DFT results

Within vdW-DF3-opt2, HgZnSTe in I212121 (+0.75% uniaxial strain along [001]) is found to have a V/N of 27.1 Å^3/atom. W4S5Se3 in Pm was studied in r2SCAN+rVV10, where its V/N equals 19.7 Å^3/atom. Within HSE06+D3(BJ), Sb2Se2Te in Cm is found to have a V/N of 27.0 Å^3/atom. When Sb2Se2Te (R3m) is measured, the volume is 28.79 Å³/atom (diffraction). IrCu3 in I4/mmm was studied in DFT (PBEsol), where its V/N equals 12.1 Å^3/atom. TaRhPt in Imm2 was studied in DFT (PBEsol), where its V/N equals 15.2 Å^3/atom. TaIrGe in P-6m2 was studied in mBEEF, where its V/N equals 14.8 Å^3/atom. MgGa2SiN4 in I-42m was studied in PET-OMAD-S+D3(BJ) (machine-learned potential), where its V/N equals 10.8 Å^3/atom. Within PET-MAD-S 1.6 (machine-learned potential), MgHg2Zn3S6 in P3m1 (external pressure of 0.5 GPa) is found to have a V/N of 22.0 Å^3/atom. A15 Ta3Au in Pm-3n (-0.5% uniaxial strain parallel to [001]) was studied in DFT (PBEsol), where its V/N equals 17.3 Å^3/atom. In experiments on unstrained Ta3Au (Pm-3n), the volume is 17.78 Å³/atom (diffraction). Within DFT (PBEsol), HfMoZn4 in F-43m is found to have a V/N of 14.5 Å^3/atom. Within DFT (r2SCAN), Sn5GeSi3C in Cm (external pressure of 1 GPa) is found to have a V/N of 24.6 Å^3/atom. Pt in P63/mmc was studied in DFT (PBEsol), where its V/N equals 15.1 Å^3/atom. In experiments on Pt (Fm-3m), the volume is 15.09 Å³/atom (diffraction).